First-principles data

## CsRbLi2I4 [Imm2], +2% biaxial strain in the (100) plane, other dimensions held
MACE-MPA-0 (machine-learned potential) results
strain energy E<sub>s</sub>: 2.390 meV atom⁻¹
⟨σ<sub>∥</sub>⟩ (tension positive): 0.427 GPa

## As3AlN3P [P3m1]
HISS+SOC results
calculated band gap: 0.0 eV

## intermetallic SrCaCd<sub>2</sub> [No. 38]
DFT-PBEsol results
ΔE<sub>f</sub>: -0.3 eV per atom

## intermetallic TaVPt<sub>6</sub> [No. 65], +1.6% (001) biaxial strain
PET-OMat-S (machine-learned potential) results
minimum optical phonon frequency ω<sub>min</sub> at the Γ point (imaginary modes negative): 46.87 cm-1

## intermetallic Ta<sub>4</sub>NiIr<sub>7</sub> [No. 12], +2% (001) biaxial strain
PET-OMat-S (machine-learned potential) results
V/N: 16 Å³ per atom

## 1T-NbTe2 [P-3m1], +1.5% uniaxial strain along [11-20]
r2SCAN+D3(BJ) results
V/N: 27 Å³ per atom
measured: unstrained NbTe2 (C2/m): volume 26.20 Å³/atom (diffraction)

## scandium titanium oxide (Sc<sub>2</sub>TiO) [No. 194]
DFT-PBEsol results
B<sub>0</sub>: 113 GPa

## niobium sulfide (Nb<sub>2</sub>S) [No. 129]
rVV10 results
mean density of states in a window of roughly ±0.4 eV centred on E<sub>F</sub>: 0.627 states/eV per atom
maximum phonon frequency at Γ (simulation cell): 323.0 cm-1

## LiBaSeH [No. 129]
DFT (r2SCAN) results
remark: without LO-TO splitting
top zone-centre optical mode: 661 cm-1

## intermetallic W<sub>3</sub>TiRh<sub>2</sub> [No. 42]
DFT (r2SCAN) results
D<sub>calc</sub>: 14.21 g/cc
average distance from each atom to its closest neighbor: 2.569 Å
unit-cell parameter a: 5.054 Å
b-axis lattice constant: 8.480 Å
c lattice constant: 8.784 Å
Ti-site bond length averaged over the 5 nearest neighbours: 2.603 Å

## Sr<sub>3</sub>Sb<sub>2</sub>O<sub>8</sub> [No. 166]
HISS+SOC results
calculated band gap: 5.7 eV

## intermetallic Sc<sub>2</sub>TiZn<sub>3</sub> [No. 65]
DFT (r2SCAN) results
mean density of states in a window of roughly ±0.2 eV centred on E<sub>F</sub>: 0.582 states/eV per atom
spin polarization around the Fermi energy: -13.56 %
highest spin moment of any atom: 0.998 Bohr magnetons

## Ga2AlP3 [I-4m2], at 1.5 GPa
DFT (r2SCAN) results
minimum optical phonon frequency ω<sub>min</sub> at the Γ point (imaginary modes negative): 103.3 cm-1
average lattice thermal conductivity at 300 K: 53.63 W/mK
basal-plane (⊥ c) lattice thermal conductivity at T = 300 K: 57.71 W/mK
mean κ<sub>lat</sub> of the monoisotopic crystal at T = 300 K: 55.39 W/mK

## cubic antiperovskite Ca<sub>3</sub>NSb
GW (G0W0@PBE) results
calculated minimum direct energy gap: 0.975 eV

## Sb<sub>4</sub>SSe<sub>5</sub> [No. 12]
PET-MAD-S 1.6 (machine-learned potential) results
G<sub>VRH</sub>: 14.95 GPa
modulus of elasticity (Hill average): 37.18 GPa
Hill-averaged Poisson ratio: 0.243
speed of sound (longitudinal, polycrystalline): 2.893 km s⁻¹
polycrystalline shear wave velocity: 1.685 km s⁻¹
Debye temperature from elastic constants: 181.5 K

## TaPdS2 [R-3m]
DFT-PBEsol results
ΔE<sub>f</sub>: -0.8 eV per atom

## Na<sub>3</sub>AuC<sub>4</sub>N<sub>4</sub> [No. 161]
DFT (r2SCAN) results
remark: doubtful
hole effective mass (harmonic mean over directions): 4.059 m_0

## CsRbCdZnF<sub>6</sub> [No. 216]
GAM results
static relative permittivity: 9

## AgGaGeS<sub>4</sub> [No. 82]
hybrid DFT (HSE06) results
minimum optical phonon frequency ω<sub>min</sub> at the Γ point (imaginary modes negative): 60.13 cm-1

## GaAlInBP<sub>4</sub> [No. 6]
hybrid DFT (HSE06) results
mean Al–neighbor distance (4 nearest neighbors): 2.379 Å
mean In–neighbor distance (4 nearest neighbors): 2.478 Å

## Ag<sub>3</sub>SbO<sub>4</sub> [No. 161]
MACE-MPA-0 (machine-learned potential) results
remark: doubtful
minimum optical phonon frequency ω<sub>min</sub> at the Γ point (imaginary modes negative): 17.25 cm-1

## BaSr2CaS4 [P2/m]
SG4 results
remark: doubtful: it includes the strain energy of another functional's geometry
ΔE<sub>f</sub>: -2.0 eV per atom

## titanium chromium selenide (TiCrSe<sub>2</sub>) [No. 162]
DFT-PBEsol results
remark: doubtful
mean density of states in a window of roughly ±0.4 eV centred on E<sub>F</sub>: 0.726 states/eV per atom
spin polarization around the Fermi energy: -3.10 %
highest spin moment of any atom: 3.056 Bohr magnetons

## LuScAs<sub>2</sub>O<sub>8</sub> [No. 82]
Hartree-Fock results
G<sub>VRH</sub>: 86.78 GPa
modulus of elasticity (Hill average): 223.2 GPa
maximum phonon frequency at Γ (simulation cell): 944.0 cm-1
ΔE<sub>mix</sub> vs. I41/a LuAsO<sub>4</sub> and I41/a ScAsO<sub>4</sub>: 10.56 meV atom⁻¹
Hill-averaged Poisson ratio: 0.286
speed of sound (longitudinal, polycrystalline): 6.786 km s⁻¹

## nickel gold silicide (Ni<sub>2</sub>AuSi) [No. 123]
hybrid DFT (HSE06) results
V/N: 12 Å³ per atom

## intermetallic MgNiPtZn [No. 216], in the MgIrPtZn lattice
hybrid DFT (HSE06) results
calculated band gap: 0.0 eV

## In4AlAs3Sb2 [R3m], +0.75% biaxial strain in the (0001) plane
r2SCAN+rVV10+SOC results
mean density of states in a window of roughly ±0.2 eV centred on E<sub>F</sub>: 0.018 states/eV per atom

## WVTe4 [P-6m2]
rVV10 results
net magnetization: 0.2 μB/atom

## intermetallic SrAl [No. 63]
hybrid DFT (HSE06) results
V/N: 34 Å³ per atom

## intermetallic Y<sub>3</sub>PdMg<sub>2</sub> [No. 123]
PET-OMat-S (machine-learned potential) results
remark: without LO-TO splitting
top zone-centre optical mode: 221 cm-1

## InGa<sub>3</sub>P<sub>2</sub>Sb<sub>2</sub> [No. 156], biaxially strained by +3% in the (0001) plane, cell otherwise fixed
PET-OMat-S (machine-learned potential) results
strain energy E<sub>s</sub>: 18.01 meV atom⁻¹
⟨σ<sub>∥</sub>⟩ (tension positive): 3.377 GPa

## cesium potassium silver antimonide (Cs<sub>3</sub>KAg<sub>2</sub>Sb<sub>2</sub>) [No. 6]
DFT (r2SCAN) results
ΔE<sub>f</sub>: -0.5 eV per atom